[HSE06] TiTa (space group Cmmm, no. 65), (0 1 0)-oriented surface, slab thickness = 8.0 Å: work function = 3.20 eV
[r2SCAN+rVV10] copper monoxide (CuO) (space group P4_2/mmc, no. 131), Au_{Cu}, substituted fraction x = 1/16: density of states within about 0.4 eV of the Fermi level = 0.555 states/eV per atom
[r2SCAN+SOC] Ti6PdSb (space group Pm-3, no. 200) (remark: doubtful: it includes the strain energy of another functional's geometry): energy of formation = -0.40 eV/atom
[GAM] K2Mo3As3 (space group P-6m2), neutral As-on-Mo antisite (site 1 of 2), 32-atom cell: density of states within about 0.4 eV of the Fermi level = 0.526 states/eV per atom
[HSE06] SrAu10Zn2 (space group P-1, no. 2), neutral Vac_{Au} (14-fold site), periodic cell with 26 atoms: density of states within about 0.4 eV of the Fermi level = 0.244 states/eV per atom
[HSEsol] SrMg2AuGa (space group I4mm, no. 107), (1 0 0)-oriented surface, slab thickness = 8.9 Å: density of states within about 0.2 eV of the Fermi level = 0.577 states/eV per atom
[LDA] RhPd3 (space group I4/mmm, no. 139) (remark: doubtful: the average over energy may be far from the value at the Fermi level itself, and can even change the other way): density of states within about 0.2 eV of the Fermi level = 2.021 states/eV per atom
[r2SCAN] Ga3Al3NAs5 (space group Pm, no. 6), neutral Vac_{Ga} (site 3 of 3), periodic cell with 24 atoms: mean outward shift of the defect site's first shell of neighbours = -0.211 Å, largest shift of a host atom = 0.219 Å
[LDA] Mg4YAg (space group Pmma), Zn substituting for Mg (next to 2 Ag, 8 Mg and 2 Y), 1 in 16: density of states within about 0.4 eV of the Fermi level = 0.472 states/eV per atom
[LDA] dilithium oxide (Li2O) (space group P4_2/mnm, no. 136), (0 0 1)-oriented surface, slab thickness = 9.2 Å: ionization energy = 5.20 eV
[r2SCAN] MnCoSb (space group Fm-3m), Si substituting for Sb (site 1 of 2), 1 in 8: density of states within about 0.4 eV of the Fermi level = 0.426 states/eV per atom, spin polarisation near the Fermi level = 14.35 %, net spin moment of the cell = 34.85 μB, largest spin moment on one atom = 3.870 μB
[HSE06] Sr3PtSn3 (space group P-1, no. 2), Na_{Sr} (15-fold site), substituted fraction x = 1/12: density of states within about 0.4 eV of the Fermi level = 0.347 states/eV per atom
[PBEsol] Mn2CoSn (space group F-43m, no. 216) (remark: doubtful: a reported test of magnetic order or of stability may not show what is said of it): net moment = 0.75 μB/atom; vs experimental value: saturation moment per atom 0.745 μB (polycrystal, 5 K, SQUID)
[PBEsol] MgSc4PdCu2 (space group R-3m, no. 166), Ni_{Pd}, substituted fraction x = 1/4: density of states within about 0.4 eV of the Fermi level = 0.849 states/eV per atom
[r2SCAN] Hf12Ga3SiC8 (space group P-62m, no. 189), far configuration: density of states within about 0.4 eV of the Fermi level = 0.206 states/eV per atom, interaction energy of the pair (negative for attraction) = -0.303 eV
[rMGGAC] Ag3PSe4 (space group I-42m, no. 121) (remark: doubtful): hole mass (harmonic mean over directions) = 0.792 m_e
[PBEsol] CaTi2Ir2 (space group I4/mmm), (100) surface, 6.3 Å film: work function = 3.86 eV
[PET-OMat-S (machine-learned potential)] Co3Si (space group P63/mmc), Sn substituting for Co, 1 in 18: substitution energy = 1.71 eV
[PBEsol] Pb3SnSe3Te (space group P4mm, no. 99), (1 1 0)-oriented surface, slab thickness = 15.7 Å: electron affinity = 4.02 eV
[PBEsol] NaHCN2 (space group Pbcm, no. 57), P_{N} (4-fold site), x_P = 12.5%: mean distance from the doped site to its nearest neighbour = 1.427 Å, change in volume per atom = 26.39 %
[HSE06] Zr5Ti3Pd2Au2 (space group Imm2, no. 44): density of states within about 0.4 eV of the Fermi level = 0.508 states/eV per atom, energy of mixing from Zr4PdAu and Ti4PdAu in the P4/mmm structure = 41.21 meV/atom
[HSE06] Zr2TaWC4 (space group P2/m, no. 10), neutral Ta_{W}, 32-atom host supercell, chemical potentials taken from the elemental phases (remark: doubtful: it includes the strain energy of another functional's geometry): defect formation energy = -1.88 eV
[PET-OMAD-S (machine-learned potential)] RbNaSe (space group P4/nmm, no. 129) (remark: without LO-TO splitting): top optical phonon = 195 cm-1
[PBEsol] 1T-CrTe2 (space group P-3m1): density of states within about 0.2 eV of the Fermi level = 0.512 states/eV per atom, mean Fermi velocity = 5.188 10⁵ m/s, spin polarisation near the Fermi level = 48.69 %, largest spin moment on one atom = 2.665 μB
[SevenNet-0 (machine-learned potential)] Sc2CoP (space group Amm2, no. 38): volume = 16.7 Å³/atom
[HSEsol] Sc3BiTe2 (space group I4/mmm, no. 139), (1 1 0)-oriented surface, slab thickness = 8.8 Å: density of states within about 0.2 eV of the Fermi level = 0.389 states/eV per atom
[PBEsol] Sr2TeH2 (space group I4/mmm, no. 139), (1 0 0)-oriented surface, slab thickness = 12.3 Å: electron affinity = 2.03 eV
[HSE06] chalcopyrite zinc germanium diphosphide, Ru_{Zn}, substituted fraction x = 1/8 (remark: doubtful: it includes the strain energy of another functional's geometry): substitution energy = 1.31 eV
[BEEF-vdW] MoW2Mn6Si3 (space group C2/m, no. 12): energy of formation = -0.24 eV/atom
[r2SCAN] Ta4W2Mo3 (space group P-3m1, no. 164), Hf_{Ta} (next to 7 Mo, 4 Ta and 3 W), x_Hf = 25%: lattice constant a = 4.582 Å, lattice constant c = 8.367 Å, mean distance from the doped site to its 14 nearest neighbours = 2.996 Å, change in volume per atom = 1.871 %
[r2SCAN+rVV10] hexagonal Sb2Te (space group P-3m1), Cd substituting for Sb (site 3 of 3), 1 in 24: lattice constant a = 4.296 Å, lattice constant c = 17.71 Å, mean distance from the doped site to its 3 nearest neighbours = 2.855 Å, change in volume per atom = -1.121 %
[r2SCAN] SrB2S4 (space group P2/m), As substituting for S (site 1 of 2), 1 in 16: net spin moment of the cell = 1 μB, largest spin moment on one atom = 0.352 μB